First-principles data

* Zr5Ge4 (space group P4_12_12): r2SCAN (remark: metallic, and in good metals electrons carry most of the heat) B/G 1.70, speed of sound (longitudinal) 5.75 km s⁻¹, shear-wave speed cs 3.30 km s⁻¹, average acoustic velocity 3.67 km s⁻¹, Debye temperature 407 K, glass limit of κ_lat 0.96 W/m-K
* C14H24Ag2F4O4S4 (space group P-1): r2SCAN+rVV10 B/G 2.53, speed of sound (longitudinal) 3.41 km s⁻¹, shear-wave speed cs 1.73 km s⁻¹, average acoustic velocity 1.94 km s⁻¹, Debye temperature 269 K, glass limit of κ_lat 0.82 W/m-K
* Mg3ZrTi2N6 (space group C2/m): r2SCAN B/G 1.35, speed of sound (longitudinal) 9.42 km s⁻¹, shear-wave speed cs 5.75 km s⁻¹, average acoustic velocity 6.35 km s⁻¹, Debye temperature 868 K, glass limit of κ_lat 2.5 W/m-K
* Mg3PtBi (space group P2_1/m): r2SCAN (remark: metallic, and in good metals electrons carry most of the heat) B/G 2.82, speed of sound (longitudinal) 3.19 km s⁻¹, shear-wave speed cs 1.57 km s⁻¹, average acoustic velocity 1.76 km s⁻¹, Debye temperature 185 K, glass limit of κ_lat 0.44 W/m-K
* Ba2PH (space group P21/c): r2SCAN+rVV10 B/G 1.78, speed of sound (longitudinal) 3.62 km s⁻¹, shear-wave speed cs 2.05 km s⁻¹, average acoustic velocity 2.28 km s⁻¹, Debye temperature 221 K, glass limit of κ_lat 0.45 W/m-K
* CrAl2 (space group Pnma): r2SCAN (remark: metallic, and in good metals electrons carry most of the heat) B/G 1.38, speed of sound (longitudinal) 7.05 km s⁻¹, shear-wave speed cs 4.28 km s⁻¹, average acoustic velocity 4.73 km s⁻¹, Debye temperature 574 K, glass limit of κ_lat 1.4 W/m-K
* hexagonal ZrRuAs: r2SCAN (remark: metallic, and in good metals electrons carry most of the heat) B/G 2.31, speed of sound (longitudinal) 5.94 km s⁻¹, shear-wave speed cs 3.11 km s⁻¹, average acoustic velocity 3.48 km s⁻¹, Debye temperature 407 K, glass limit of κ_lat 1.0 W/m-K
* Sc4Ni2CuAg (space group R-3m): r2SCAN (remark: metallic, and in good metals electrons carry most of the heat) B/G 2.82, speed of sound (longitudinal) 5.17 km s⁻¹, shear-wave speed cs 2.54 km s⁻¹, average acoustic velocity 2.85 km s⁻¹, Debye temperature 330 K, glass limit of κ_lat 0.86 W/m-K
* braggite (PdPt3S4): r2SCAN B/G 3.09, speed of sound (longitudinal) 4.73 km s⁻¹, shear-wave speed cs 2.25 km s⁻¹, average acoustic velocity 2.53 km s⁻¹, Debye temperature 292 K, glass limit of κ_lat 0.77 W/m-K
* Sc3PdZn8 (space group R3m): r2SCAN (remark: metallic, and in good metals electrons carry most of the heat) B/G 1.72, speed of sound (longitudinal) 5.13 km s⁻¹, shear-wave speed cs 2.93 km s⁻¹, average acoustic velocity 3.26 km s⁻¹, Debye temperature 387 K, glass limit of κ_lat 0.97 W/m-K
* Ba2Ca2BiSbS (space group I4mm): r2SCAN+rVV10 B/G 1.49, speed of sound (longitudinal) 3.86 km s⁻¹, shear-wave speed cs 2.29 km s⁻¹, average acoustic velocity 2.54 km s⁻¹, Debye temperature 230 K, glass limit of κ_lat 0.44 W/m-K
* RuAl4 (space group Cm): r2SCAN (remark: metallic, and in good metals electrons carry most of the heat) B/G 1.99, speed of sound (longitudinal) 6.96 km s⁻¹, shear-wave speed cs 3.82 km s⁻¹, average acoustic velocity 4.26 km s⁻¹, Debye temperature 516 K, glass limit of κ_lat 1.3 W/m-K
* CaSnIrO6 (space group P-31c): r2SCAN B/G 2.12, speed of sound (longitudinal) 5.27 km s⁻¹, shear-wave speed cs 2.84 km s⁻¹, average acoustic velocity 3.17 km s⁻¹, Debye temperature 398 K, glass limit of κ_lat 1.1 W/m-K
* Sc2ReB6 (space group Pbam): r2SCAN (remark: metallic, and in good metals electrons carry most of the heat) B/G 1.12, speed of sound (longitudinal) 8.87 km s⁻¹, shear-wave speed cs 5.66 km s⁻¹, average acoustic velocity 6.22 km s⁻¹, Debye temperature 869 K, glass limit of κ_lat 2.5 W/m-K
* CaYPt4Si4 (space group P4mm): r2SCAN (remark: metallic, and in good metals electrons carry most of the heat) B/G 4.31, speed of sound (longitudinal) 4.50 km s⁻¹, shear-wave speed cs 1.89 km s⁻¹, average acoustic velocity 2.14 km s⁻¹, Debye temperature 246 K, glass limit of κ_lat 0.69 W/m-K
* Sc6SbAs3S2 (space group C2/m): r2SCAN (remark: metallic, and in good metals electrons carry most of the heat) B/G 1.49, speed of sound (longitudinal) 6.04 km s⁻¹, shear-wave speed cs 3.60 km s⁻¹, average acoustic velocity 3.98 km s⁻¹, Debye temperature 434 K, glass limit of κ_lat 0.99 W/m-K
* Lu4Os7Ge6 (space group Im-3m): r2SCAN (remark: metallic, and in good metals electrons carry most of the heat) B/G 1.98, speed of sound (longitudinal) 4.64 km s⁻¹, shear-wave speed cs 2.55 km s⁻¹, average acoustic velocity 2.84 km s⁻¹, Debye temperature 332 K, glass limit of κ_lat 0.84 W/m-K
* RbTiP2O7 (space group P2_1/c): r2SCAN+U B/G 1.48, speed of sound (longitudinal) 5.66 km s⁻¹, shear-wave speed cs 3.37 km s⁻¹, average acoustic velocity 3.73 km s⁻¹, Debye temperature 459 K, glass limit of κ_lat 1.2 W/m-K
* Ca4NiGa3 (space group Pmm2): r2SCAN (remark: metallic, and in good metals electrons carry most of the heat) B/G 1.91, speed of sound (longitudinal) 4.35 km s⁻¹, shear-wave speed cs 2.42 km s⁻¹, average acoustic velocity 2.69 km s⁻¹, Debye temperature 274 K, glass limit of κ_lat 0.60 W/m-K
* boron monoselenide (space group R3m): r2SCAN+rVV10 B/G 1.32, speed of sound (longitudinal) 4.78 km s⁻¹, shear-wave speed cs 2.93 km s⁻¹, average acoustic velocity 3.24 km s⁻¹, Debye temperature 380 K, glass limit of κ_lat 0.92 W/m-K
* ZrNiZn5 (space group P4/mmm): r2SCAN (remark: metallic, and in good metals electrons carry most of the heat) B/G 1.98, speed of sound (longitudinal) 5.01 km s⁻¹, shear-wave speed cs 2.75 km s⁻¹, average acoustic velocity 3.07 km s⁻¹, Debye temperature 366 K, glass limit of κ_lat 0.94 W/m-K
* TiTa3Fe8 (space group R3m): r2SCAN (remark: metallic, and in good metals electrons carry most of the heat) B/G 1.79, speed of sound (longitudinal) 5.44 km s⁻¹, shear-wave speed cs 3.08 km s⁻¹, average acoustic velocity 3.42 km s⁻¹, Debye temperature 430 K, glass limit of κ_lat 1.1 W/m-K
* cesium bismuthide (space group Fm-3m): r2SCAN+rVV10 B/G 2.17, speed of sound (longitudinal) 1.93 km s⁻¹, shear-wave speed cs 1.03 km s⁻¹, average acoustic velocity 1.15 km s⁻¹, Debye temperature 94 K, glass limit of κ_lat 0.17 W/m-K
* BaMoO4 (space group I41/amd): r2SCAN B/G 4.28, speed of sound (longitudinal) 4.14 km s⁻¹, shear-wave speed cs 1.75 km s⁻¹, average acoustic velocity 1.98 km s⁻¹, Debye temperature 220 K, glass limit of κ_lat 0.59 W/m-K; vs lab value: BaMoO4 (I41/a): Debye temperature 295 K (calorimetric, relaxation calorimetry at very low temperatures)
* Sr4Hf3TiO12 (space group P-1): r2SCAN B/G 1.81, speed of sound (longitudinal) 6.47 km s⁻¹, shear-wave speed cs 3.65 km s⁻¹, average acoustic velocity 4.06 km s⁻¹, Debye temperature 511 K, glass limit of κ_lat 1.4 W/m-K
* SrIr3Ga2 (space group P6/mmm): r2SCAN (remark: metallic, and in good metals electrons carry most of the heat) B/G 2.00, speed of sound (longitudinal) 4.69 km s⁻¹, shear-wave speed cs 2.57 km s⁻¹, average acoustic velocity 2.87 km s⁻¹, Debye temperature 327 K, glass limit of κ_lat 0.80 W/m-K
* Zr3Ni2RhZn3 (space group P-62m): r2SCAN (remark: metallic, and in good metals electrons carry most of the heat) B/G 3.15, speed of sound (longitudinal) 5.08 km s⁻¹, shear-wave speed cs 2.40 km s⁻¹, average acoustic velocity 2.70 km s⁻¹, Debye temperature 320 K, glass limit of κ_lat 0.87 W/m-K
* DyCuSn (space group P63/mmc): r2SCAN (remark: metallic, and in good metals electrons carry most of the heat) B/G 1.64, speed of sound (longitudinal) 4.11 km s⁻¹, shear-wave speed cs 2.39 km s⁻¹, average acoustic velocity 2.65 km s⁻¹, Debye temperature 283 K, glass limit of κ_lat 0.64 W/m-K
* Sc6IrAl3 (space group P21/m): r2SCAN (remark: metallic, and in good metals electrons carry most of the heat) B/G 1.87, speed of sound (longitudinal) 5.58 km s⁻¹, shear-wave speed cs 3.12 km s⁻¹, average acoustic velocity 3.47 km s⁻¹, Debye temperature 382 K, glass limit of κ_lat 0.90 W/m-K
* Cu2AsS3 (space group Cc): r2SCAN (remark: metallic, and in good metals electrons carry most of the heat) B/G 3.39, speed of sound (longitudinal) 4.23 km s⁻¹, shear-wave speed cs 1.95 km s⁻¹, average acoustic velocity 2.19 km s⁻¹, Debye temperature 246 K, glass limit of κ_lat 0.64 W/m-K
* MnBr2 (space group P-3m1): r2SCAN+U+rVV10 B/G 1.87, speed of sound (longitudinal) 2.93 km s⁻¹, shear-wave speed cs 1.63 km s⁻¹, average acoustic velocity 1.82 km s⁻¹, Debye temperature 181 K, glass limit of κ_lat 0.38 W/m-K
* C12H10Cl2HgN4 (space group P-1): r2SCAN+rVV10 B/G 2.69, speed of sound (longitudinal) 2.98 km s⁻¹, shear-wave speed cs 1.49 km s⁻¹, average acoustic velocity 1.67 km s⁻¹, Debye temperature 221 K, glass limit of κ_lat 0.66 W/m-K